{"formula": "KBa4Bi3O", "sg": "I4/mcm", "case": "lattice fixed to that of KBa4Sb3O", "xc": "r2SCAN+D3(BJ)-ATM", "shear modulus (Hill average) [GPa]": 19.65, "Young's modulus (Hill average) [GPa]": 49.08, "elastic constant C11 [GPa]": 60.99, "elastic constant C12 [GPa]": 16.13, "elastic constant C13 [GPa]": 21.58}
{"formula": "SiSe2", "sg": "I-42d", "xc": "DFT-LDA", "lowest optical phonon at the zone centre (negative if imaginary) [cm⁻¹]": 66.89}
{"formula": "olivine Mg2SiO4", "case": "uniaxial strain ∥ [100]: +1.6%", "observed": "Mg2SiO4 (Pnma): a = 10.187, b = 5.977, c = 4.75 Å (298 K, diffraction, on the paper's own axes); unstrained Mg2SiO4 (olivine, Pnma): density = 3.21 g/cm³", "xc": "r2SCAN meta-GGA", "lattice constant a [Å]": 10.32, "lattice constant b [Å]": 5.938, "lattice constant c [Å]": 4.736, "density [g/cm³]": 3.219, "mean distance to the nearest neighbour [Å]": 1.757, "shortest distance from Si to its first shell of neighbours [Å]": 1.617}
{"formula": "BP", "sg": "P63/mmc", "observed": "BP (F-43m): volume = 11.68 Å³/atom (diffraction)", "xc": "DFT-LDA", "volume [Å³ per atom]": 15.4}
{"formula": "Au5HCl4", "sg": "I4/mmm", "xc": "DFT (PBEsol)", "calculated band gap [eV]": 0.00}
{"formula": "Na2TaNbAs4", "sg": "C2/m", "xc": "DFT (PBE)", "formation energy [eV per atom]": -0.41}
{"formula": "B32 LiAl", "case": "under biaxial strain of +1.5% in the (001) plane", "xc": "DFT (PBEsol)", "density of states within about 0.2 eV of the Fermi level [states/eV per atom]": 0.178, "mean Fermi velocity [10⁵ m/s]": 5.654, "energy relative to the unstrained cell [meV/atom]": 1.201, "mean in-plane stress, positive in tension [GPa]": 0.961}
{"formula": "ordered Zr0.5Ti0.5N", "sg": "P4/mmm", "xc": "DFT (PBE)", "lattice constant a [Å]": 3.147, "lattice constant c [Å]": 4.429, "density [g/cm³]": 6.326, "mean distance to the nearest neighbour [Å]": 2.215, "shortest distance from Ti to its first shell of neighbours [Å]": 2.215, "longest distance from Ti to its first shell of neighbours [Å]": 2.225}
{"formula": "GaAlAsSb", "sg": "R3m", "case": "-1% uniaxial strain along [0001]", "xc": "PET-OMat-S (machine-learned potential)", "energy relative to the unstrained cell [meV/atom]": 0.813, "uniaxial stress, positive in tension [GPa]": -0.998}
{"formula": "MgZn4S4Se", "sg": "R3m", "xc": "DFT (PBEsol)", "lattice constant a [Å]": 3.865, "lattice constant c [Å]": 47.53, "density [g/cm³]": 3.995, "mean distance to the nearest neighbour [Å]": 2.344, "shortest distance from Se to its first shell of neighbours [Å]": 2.406, "longest distance from Se to its first shell of neighbours [Å]": 2.437}
{"formula": "simple cubic Sn", "observed": "Sn (I41/amd): shear modulus = 18.4 GPa (cast); Sn (β, I41/amd): Young's modulus = 54 GPa", "xc": "PET-MAD-S 1.6 (machine-learned potential)", "shear modulus (Hill average) [GPa]": 24.92, "Young's modulus (Hill average) [GPa]": 63.10, "elastic constant C11 [GPa]": 106.6, "elastic constant C12 [GPa]": 14.15, "elastic constant C44 [GPa]": 16.05}
{"formula": "LiAgTa2O6", "sg": "R3", "xc": "SevenNet-l3i5 (machine-learned potential)", "elastic constant C44 [GPa]": 47.88, "Poisson's ratio (Hill average)": 0.278, "longitudinal speed of sound in a polycrystal [km/s]": 4.737, "transverse speed of sound in a polycrystal [km/s]": 2.628, "elastic Debye temperature [K]": 381.9}
{"formula": "LuTaO4", "sg": "Cmmm", "xc": "DFT (PBE)", "calculated smallest direct gap [eV]": 2.629}
{"formula": "CoNi4Cu5", "sg": "P-6m2", "case": "(0001) biaxial strain, ε_∥ = -2.25%, ε_⊥ = 0", "xc": "PET-MAD-S 1.6 (machine-learned potential)", "energy relative to the unstrained cell [meV/atom]": 17.40, "mean in-plane stress, positive in tension [GPa]": -12.21}
{"formula": "ilmenite-type ZnGeO3", "xc": "PET-OMAD-S (machine-learned potential)", "volume [Å³ per atom]": 9.9}
{"formula": "CrPO4", "case": "sheet", "xc": "DFT (PBE)", "net magnetic moment [μB per atom]": 0.50}
{"formula": "MnO2", "sg": "Fd-3m", "observed": "MnO2 (rutile (β), P42/mnm): formation enthalpy = -124.64 kcal/mol", "xc": "r2SCAN meta-GGA", "remark": "doubtful: it includes the strain energy of another functional's geometry", "formation energy [eV per atom]": -1.93}
{"formula": "Mg2InAl3O8", "sg": "Cm", "xc": "SevenNet-0 (machine-learned potential)", "remark": "without LO-TO splitting", "highest zone-center phonon frequency [cm⁻¹]": 695}
{"formula": "zinc-blende Si0.5Ge0.5", "sg": "F-43m", "xc": "DFT (PBEsol)", "formation energy [eV per atom]": 0.02}
{"formula": "Ga13Ge2", "sg": "R-3m", "xc": "r2SCAN+SOC", "volume [Å³ per atom]": 23.3}
{"formula": "In2BAlN4", "sg": "Cm", "xc": "DFT (PBE)", "volume [Å³ per atom]": 12.1}
{"formula": "Pb2CoZnO4", "sg": "P4/mmm", "xc": "revTPSS", "net magnetic moment [μB per atom]": 0.22}
{"formula": "HfPtS4", "sg": "P2/m", "xc": "GW (G0W0@PBE)", "remark": "doubtful: the step to a band edge, which was taken from another method's bands, may not hold here", "calculated band gap [eV]": 1.36}
{"formula": "ordered In0.25Ga0.75Se", "sg": "P3m1", "xc": "PET-MAD-S 1.6+D3(BJ) (machine-learned potential)", "elastic constant C44 [GPa]": 9.46, "Poisson's ratio (Hill average)": 0.257}
{"formula": "HFeSe2", "sg": "Pnnm", "xc": "DFT (PBEsol)", "density of states within about 0.2 eV of the Fermi level [states/eV per atom]": 0.464, "spin polarisation near the Fermi level [%]": 10.16, "largest spin moment on one atom [μB]": 0.643}
{"formula": "Mg2ScNbO6", "sg": "Pmm2", "xc": "DFT (PBE)", "remark": "doubtful", "hole mass (harmonic mean over directions) [m_e]": 2.323}
{"formula": "CaWO4", "sg": "I41/amd", "observed": "CaWO4 (scheelite, I41/a): formation enthalpy = -1645.2 kJ/mol, or -2.8419 eV/atom (298.15 K)", "xc": "DFT-LDA", "remark": "doubtful: it includes the strain energy of another functional's geometry", "formation energy [eV per atom]": -2.88}
{"formula": "In3GaSe2S2", "sg": "P3m1", "case": "-3% biaxial strain in the (0001) plane", "xc": "HSE06@PBE", "calculated smallest direct gap [eV]": 1.833}
{"formula": "Pb2ZrTiO6", "sg": "P4/mmm", "xc": "r2SCAN meta-GGA", "remark": "doubtful", "hole mass (harmonic mean over directions) [m_e]": 0.484}
{"formula": "ordered MnP0.5As0.5", "sg": "P-6m2", "xc": "r2SCAN meta-GGA", "remark": "doubtful: it includes the strain energy of another functional's geometry", "formation energy [eV per atom]": -0.41}
{"formula": "TlSbO3", "sg": "R-3", "xc": "MACE-MPA-0 (machine-learned potential)", "remark": "doubtful: it relaxed to a cell whose proportions differ from the given one's by over 8%", "formation energy [eV per atom]": -1.47}
{"formula": "AlSb", "sg": "Cmcm", "case": "uniaxial strain ∥ [010]: +3%", "xc": "revPBE", "remark": "doubtful", "energy relative to the unstrained cell [meV/atom]": 0.108}